DFT results

r²SCAN predicts that NiRu₃Ti₂ [R3̄m, rhombohedral] has a volume of 14.4 Å³/atom.
r²SCAN gives TiVSi2 [Immm] a volume of 13.6 Å³/atom.
CHGNet 0.3.0 (machine-learned potential) gives Cu4Hg2SiGeS8 [Pm] (+0.5% uniaxial strain along [100]) a volume of 20.1 Å³/atom.
HSEsol predicts that Sn4SiGe3 [R3m] has a volume of 27.6 Å³/atom.
BEEF-vdW gives GaHg₂AgTe₄ [I4̄2m, tetragonal] (+1.2% biaxial strain in the (001) plane) a volume of 35.6 Å³/atom.
GGA-PBEsol predicts that W [Im-3m] has a volume of 15.7 Å³/atom. In experiments on W (Im-3m), the volume is 15.85 Å³/atom (298 K, diffraction).
GGA-PBEsol predicts that AuNb₂ [I4/mcm, tetragonal] has a volume of 17.9 Å³/atom.
r²SCAN gives Mo₃TaN₄ [P3̄m1, trigonal] a volume of 10.2 Å³/atom.
GGA-PBEsol gives SnPtZr [F4̄3m, cubic] a volume of 21.1 Å³/atom.
r²SCAN predicts that Cu₂RbFrTe₂ [C2/m, monoclinic] has a volume of 32.9 Å³/atom.
optB88-vdW gives TiTaSiC₃ [P3m1, trigonal] a volume of 12.7 Å³/atom.
HSE gives NiCoZrSi₂ [I4̄m2, tetragonal] (-2% uniaxial strain along [001]) a volume of 13.6 Å³/atom.
GGA-PBEsol predicts that Cd₃HgSe₂Te₂ [Cmm2, orthorhombic] has a volume of 31.2 Å³/atom.
SCAN gives delta′-NbN [P6₃/mmc, hexagonal] (-0.5% biaxial strain in the (11-20) plane) a volume of 10.5 Å³/atom. In the lab, unstrained NbN (P63/mmc) shows a volume of 10.55 Å³/atom (diffraction).
LDA+U gives BaInFeF6 [P3m1] a volume of 13.7 Å³/atom.
optB88-vdW gives Zn₂RuY [I4/mmm, tetragonal] a volume of 17.2 Å³/atom.
PBEsol+D3(BJ) predicts that Al₄InSb₂P₃ [Cm, monoclinic] has a volume of 23.9 Å³/atom.
r2SCAN+rVV10 gives CoTa₄Si [I422, tetragonal] (-1.6% uniaxial strain along [110]) a volume of 15.5 Å³/atom.
GGA-PBEsol predicts that NaK₂I₂Br [Immm, orthorhombic] has a volume of 37.4 Å³/atom.
r²SCAN gives InLiO₂ [P3m1, trigonal] a volume of 11.8 Å³/atom.
r²SCAN predicts that Ir₄TiHf₃ [Imm2, orthorhombic] has a volume of 16.8 Å³/atom.
PET-OMat-S (machine-learned potential) gives ScGe2SbS5 [Cm] a volume of 23.6 Å³/atom.
SevenNet-0 (machine-learned potential) predicts that orthorhombic LaScO3 [Pnma] (+0.8% biaxial strain in the (001) plane) has a volume of 13.7 Å³/atom. In experiments on unstrained LaScO3 (Pnma), the volume is 13.31 Å³/atom (diffraction).
vdW-DF2 predicts that wurtzite AlN [P63mc] (-0.8% biaxial strain in the (11-20) plane) has a volume of 11.0 Å³/atom. In experiments on unstrained AlN (P63mc), the volume is 10.43 Å³/atom (diffraction).
WC predicts that AuGeAs [P3m1, trigonal] has a volume of 19.2 Å³/atom.
r²SCAN gives ZrSe [Cmcm, orthorhombic] a volume of 20.0 Å³/atom.
DFT-LDA predicts that B2 AlNi [Pm3̄m, cubic] (-1% uniaxial strain along [110]) has a volume of 11.4 Å³/atom. Experimentally, unstrained AlNi (Pm-3m) has a volume of 11.96 Å³/atom (diffraction).
r²SCAN predicts that RaLi₂SiSe₄ [I4̄2m, tetragonal] has a volume of 26.3 Å³/atom.
DFT-LDA gives MgGeTe2 [P63mc] a volume of 30.3 Å³/atom.
r²SCAN gives CaMgSn [P63mc] a volume of 26.7 Å³/atom. Measurements on CaMgSn (Pnma) find a volume of 26.68 Å³/atom (diffraction).
rev-vdW-DF2 predicts that Li2In [I4/mmm] has a volume of 18.2 Å³/atom.
GGA-PBEsol predicts that CsCl-type SrTe [Pm-3m] has a volume of 32.4 Å³/atom.